DFT results

According to r2SCAN, Mg4ZrSiO8 (space group C2/m) has a calculated bandgap of 3.70 eV.
At the TASK level, InAs (under biaxial strain of -2% in the (001) plane) shows a calculated bandgap of 0.70 eV. Measurements on unstrained InAs (F-43m) find a band gap of 0.36 eV.